crystal	symmetry	system	measured	method	remark	result
Ni$_{4}$GeSi$_{3}$	Pm	-	-	PET-OMat-S (machine-learned potential)	-	Hill shear modulus 57.56 GPa; polycrystalline Young's modulus (Hill) 153.7 GPa; isotropic Poisson ratio (VRH) 0.335; isotropic aggregate V$_{P}$ 5.976 km/s; transverse elastic wave velocity in the polycrystal 2.975 km/s; θ$_{D}$ from elastic constants 428.2 K
Si$_{7}$C$_{3}$Ge$_{4}$	R3m	-1% (0001) biaxial strain	-	DFT-LDA	-	mean density of states in a window of roughly ±0.4 eV centred on E$_{F}$ 0.148 states/eV per atom
YInSi2O7	C2	-3% uniaxial strain along [001]	-	DFT (PBE)	-	mean atomic volume 12.7 Å^3/atom
Sr2TiFeO6	P4/mmm	-	-	DFT (PBE)	-	magnetization M 0.34 Bohr magnetons per atom
SnGeF$_{8}$	-	two-dimensional structure, at the lattice parameters of TiSnF$_{8}$	-	DFT (PBE)	doubtful	electron affinity χ 6.69 eV
hcp cobalt	-	-	density = 8.9 g/cm³ (hexagonal, 298 K), a = 2.51, c = 4.09 Å	DFT (PBEsol)	-	crystal density 9.490 g/cc; average nearest-neighbor distance ⟨d$_{NN}$⟩ 2.434 Å; lattice parameter along the a axis 2.452 Å; c-axis lattice parameter 3.961 Å; mean bond length between the Co site and its 12 nearest neighbours 2.443 Å
InAl3O6	Cm	-	-	MACE-MPA-0 (machine-learned potential)	-	wavenumber of the lowest-lying optical phonon at the Brillouin zone centre (negative if imaginary) 84.72 1/cm
CoAuSe$_{4}$	P2$_{1}$/c	-	-	SCAN	-	mean density of states in a window of roughly ±0.4 eV centred on E$_{F}$ 0.473 states/eV per atom
TiTaCo6	P4/mmm	+4.5% biaxial strain in the (100) plane	-	DFT (PBE)	-	magnetization M 0.56 Bohr magnetons per atom
Zr$_{4}$S$_{3}$Se$_{3}$Te$_{2}$	Pm	-	-	DFT (PBE)	-	calculated band gap E$_{g}$ 0.00 eV
Pt$_{4}$GeV	P$\bar{6}$m2	(0001)-plane biaxial strain: +2.4%, cell clamped out of plane	-	r2SCAN meta-GGA	-	magnetization M 0.33 Bohr magnetons per atom
alpha-ThSi2-type lanthanum disilicide	I4$_{1}$/amd	-	-	DFT (PBE)	-	mean density of states in a window of roughly ±0.2 eV centred on E$_{F}$ 0.501 states/eV per atom
Ta$_{2}$NbN$_{3}$	P3	-	-	r2SCAN meta-GGA	-	mean density of states in a window of roughly ±0.4 eV centred on E$_{F}$ 0.097 states/eV per atom
Mg$_{3}$ZnO$_{4}$	C2/m	-	-	DFT (PBEsol)	-	lattice parameter along the a axis 9.904 Å; b lattice parameter 2.991 Å; c-axis lattice parameter 5.174 Å; crystal density 4.452 g/cc; average nearest-neighbor distance ⟨d$_{NN}$⟩ 2.104 Å; interaxial angle β in the conventional cell 100.1 °
TiW$_{3}$	P2/m	-	-	PET-MAD-S 1.6 (machine-learned potential)	-	mean atomic volume 16.0 Å^3/atom
AIS	Ama2	-	AgInS2 (R-3m): volume = 19.76 Å³/atom (diffraction)	PET-OMAD-S (machine-learned potential)	-	mean atomic volume 24.0 Å^3/atom